First-principles data

Within r²SCAN, tetragonal Zn$_{4}$CoMn in P4/mmm (-3% [100] uniaxial strain, lateral dimensions fixed) (remark: doubtful) is found to have an electron spin polarization in an energy window around E$_{F}$ of -47.71 %, a strain energy of 5.896 meV atom⁻¹ and a uniaxial stress (+ tensile, − compressive) of -4.032 GPa.
Within GGA-PBEsol, Tl2VF6 in Fm-3m (+0.8% uniaxial strain along [111]) is found to have an electron spin polarization in an energy window around E$_{F}$ of 100 %, a max. atomic spin moment m$_{s}$ of 0.832 Bohr magnetons, a strain energy of 0.058 meV atom⁻¹ and a uniaxial stress (+ tensile, − compressive) of 0.132 GPa.
monoclinic Al$_{4}$Fe$_{6}$MnHf in C2/m was studied in GGA-PBEsol, where its electron spin polarization in an energy window around E$_{F}$ equals -14.22 %, its isotropic shear modulus μ (Hill approximation) equals 108.0 GPa, its Young's modulus (Voigt–Reuss–Hill average) equals 273.0 GPa, its highest Gamma-point phonon wavenumber of the calculated cell equals 388.8 cm-1, its ν$_{H}$ equals 0.264 and its isotropic aggregate V$_{P}$ equals 6.546 km s⁻¹.
tetragonal FeMnBaP$_{2}$ in I$\bar{4}$m2 was studied in rev-vdW-DF2 (remark: doubtful), where its electron spin polarization in an energy window around E$_{F}$ equals 15.35 %.
Ce2AuZnSi2 in P-6m2 was studied in GGA-PBEsol, where its electron spin polarization in an energy window around E$_{F}$ equals 47.56 % and its max. atomic spin moment m$_{s}$ equals 0.505 Bohr magnetons.
Within GGA-PBEsol, Ba2IrZnO6 in Fm-3m (-2% biaxial strain in the (001) plane) (remark: not the ground state) is found to have an electron spin polarization in an energy window around E$_{F}$ of 28.14 %, a max. atomic spin moment m$_{s}$ of 1.064 Bohr magnetons, a strain energy of 6.436 meV atom⁻¹ and an average in-plane stress (tensile positive) of -4.217 GPa.
Within GGA-PBEsol, tetragonal Mn$_{2}$CoFe$_{3}$ in P4/mmm (remark: doubtful) is found to have an electron spin polarization in an energy window around E$_{F}$ of -14.96 % and a max. atomic spin moment m$_{s}$ of 1.604 Bohr magnetons.
Within rMS-RPBEl, orthorhombic NiPtIrHf in Pmmm is found to have an electron spin polarization in an energy window around E$_{F}$ of -38.48 % and a max. atomic spin moment m$_{s}$ of 0.461 Bohr magnetons.
orthorhombic Ir$_{5}$Cr in Cmmm was studied in GGA-PBEsol, where its electron spin polarization in an energy window around E$_{F}$ equals 19.41 %, its isotropic shear modulus μ (Hill approximation) equals 237.6 GPa, its Young's modulus (Voigt–Reuss–Hill average) equals 584.9 GPa, its ν$_{H}$ equals 0.231, its isotropic aggregate V$_{P}$ equals 5.746 km s⁻¹ and its polycrystalline transverse sound velocity equals 3.398 km s⁻¹.
Within LDA+U, monoclinic GdSrO$_{4}$ in Cm is found to have an electron spin polarization in an energy window around E$_{F}$ of 87.10 % and a max. atomic spin moment m$_{s}$ of 6.853 Bohr magnetons.
Within HSEsol, hexagonal AlNbMn in P6$_{3}$/mmc (with the lattice vectors of TiNbAl) is found to have an electron spin polarization in an energy window around E$_{F}$ of 11.31 % and a max. atomic spin moment m$_{s}$ of 3.937 Bohr magnetons.
Dy2ScInO in P4/mmm was studied in WC, where its electron spin polarization in an energy window around E$_{F}$ equals -92.64 % and its max. atomic spin moment m$_{s}$ equals 4.652 Bohr magnetons.
tetragonal BiEr$_{2}$S$_{2}$ in I4/mmm was studied in GGA-PBEsol, where its electron spin polarization in an energy window around E$_{F}$ equals -71.61 % and its max. atomic spin moment m$_{s}$ equals 2.560 Bohr magnetons.
trigonal V$_{2}$TiCN$_{2}$ in P3m1 (with the lattice vectors of TiW$_{2}$CN$_{2}$) was studied in BEEF-vdW, where its electron spin polarization in an energy window around E$_{F}$ equals -18.27 % and its max. atomic spin moment m$_{s}$ equals 0.600 Bohr magnetons.
tetragonal VHf$_{3}$C$_{2}$N$_{2}$ in P4mm was studied in GGA-PBEsol (remark: doubtful: two programs disagree under PBEsol), where its electron spin polarization in an energy window around E$_{F}$ equals 21.18 % and its max. atomic spin moment m$_{s}$ equals 0.339 Bohr magnetons.
Within GGA-PBEsol, tetragonal PtPd$_{3}$Mn$_{4}$ in P4/mmm (remark: not the ground state; doubtful) is found to have an electron spin polarization in an energy window around E$_{F}$ of -38.96 %.
Within GGA-PBEsol, NiPd5 in P-62m is found to have an electron spin polarization in an energy window around E$_{F}$ of -62.30 %, an isotropic shear modulus μ (Hill approximation) of 54.77 GPa, a Young's modulus (Voigt–Reuss–Hill average) of 150.7 GPa, a stiffness matrix element C11 of 295.9 GPa, a stiffness matrix element C12 of 163.6 GPa and a stiffness matrix element C13 of 149.4 GPa.
Experimentally, LaFeO3 (Pnma) has an ordered moment of 4.65 μB (for Fe, 43 K, neutron powder diffraction). rhombohedral lanthanum orthoferrite was studied in r²SCAN, where its electron spin polarization in an energy window around E$_{F}$ equals -17.61 % and its max. atomic spin moment m$_{s}$ equals 4.044 Bohr magnetons.
tetragonal InZnAgMn in P4mm (-1.5% uniaxial strain parallel to [110]) was studied in r²SCAN (remark: doubtful), where its electron spin polarization in an energy window around E$_{F}$ equals -37.83 % and its strain energy equals 1.234 meV atom⁻¹.
spinel copper(II) gallate in Fd$\bar{3}$m was studied in r²SCAN, where its electron spin polarization in an energy window around E$_{F}$ equals -97.25 % and its max. atomic spin moment m$_{s}$ equals 0.659 Bohr magnetons.
Within rev-vdW-DF2+U, tetragonal Fe$_{2}$ErSi$_{2}$ in I4/mmm (+2% (001) biaxial strain, out-of-plane dimension fixed) is found to have an electron spin polarization in an energy window around E$_{F}$ of 4.76 % and a max. atomic spin moment m$_{s}$ of 2.979 Bohr magnetons.
hexagonal CuLaSi in P$\bar{6}$m2 (with the lattice vectors of LaZnSi) was studied in HSE06, where its electron spin polarization in an energy window around E$_{F}$ equals 53.70 % and its max. atomic spin moment m$_{s}$ equals 0.070 Bohr magnetons.
LiNiO2 in P21/c was studied in GGA-PBEsol (remark: doubtful: two programs disagree under PBEsol), where its electron spin polarization in an energy window around E$_{F}$ equals 66.58 %.
Pt2Rh3Au4 in Fmm2 was studied in GGA-PBEsol, where its electron spin polarization in an energy window around E$_{F}$ equals -10.80 %, its isotropic shear modulus μ (Hill approximation) equals 61.89 GPa, its Young's modulus (Voigt–Reuss–Hill average) equals 169.9 GPa, its highest Gamma-point phonon wavenumber of the calculated cell equals 188.4 cm-1, its max. atomic spin moment m$_{s}$ equals 0.513 Bohr magnetons and its mixing enthalpy with respect to I4/mmm Pt$_{5}$Au$_{4}$ and I4/mmm Rh$_{5}$Au$_{4}$ equals 5.250 meV atom⁻¹.
tetragonal In$_{3}$TiSc$_{2}$ in P4/mmm was studied in r²SCAN, where its electron spin polarization in an energy window around E$_{F}$ equals 26.54 %.
tetragonal WIrO$_{4}$ in I4$_{1}$md was studied in GGA-PBEsol, where its electron spin polarization in an energy window around E$_{F}$ equals 31.19 %, its isotropic shear modulus μ (Hill approximation) equals 80.51 GPa, its Young's modulus (Voigt–Reuss–Hill average) equals 220.1 GPa, its stiffness matrix element C11 equals 492.5 GPa, its stiffness matrix element C12 equals 41.73 GPa and its stiffness matrix element C13 equals 255.2 GPa.
Within r2SCAN+rVV10, rhombohedral CrBaF$_{6}$ in R$\bar{3}$m (at a pressure of 8 GPa) is found to have an electron spin polarization in an energy window around E$_{F}$ of 100 % and a max. atomic spin moment m$_{s}$ of 1.762 Bohr magnetons.
trigonal Mo$_{2}$VS$_{3}$Se$_{3}$ in P3m1 was studied in rVV10, where its electron spin polarization in an energy window around E$_{F}$ equals -9.31 %, its isotropic shear modulus μ (Hill approximation) equals 29.27 GPa, its Young's modulus (Voigt–Reuss–Hill average) equals 72.55 GPa, its stiffness matrix element C11 equals 140.7 GPa, its stiffness matrix element C12 equals 12.98 GPa and its stiffness matrix element C13 equals 25.56 GPa.
Within BEEF-vdW, trigonal Nb$_{2}$TiCN$_{2}$ in P3m1 is found to have an electron spin polarization in an energy window around E$_{F}$ of 22.14 % and a max. atomic spin moment m$_{s}$ of 0.425 Bohr magnetons.
Within WC, tetragonal MoY$_{2}$O$_{2}$ in I4/mmm (remark: not the ground state; doubtful) is found to have an electron spin polarization in an energy window around E$_{F}$ of -59.30 %.
Within r2SCAN-L, Ti3Cu in Fm-3m is found to have an electron spin polarization in an energy window around E$_{F}$ of -6.51 % and a max. atomic spin moment m$_{s}$ of 1.237 Bohr magnetons.
tetragonal Pd$_{5}$CuTi$_{2}$ in I4/mmm (-1.2% biaxial strain parallel to (001)) was studied in r²SCAN, where its electron spin polarization in an energy window around E$_{F}$ equals 83.01 %, its max. atomic spin moment m$_{s}$ equals 0.546 Bohr magnetons, its strain energy equals 3.224 meV atom⁻¹ and its average in-plane stress (tensile positive) equals -3.066 GPa.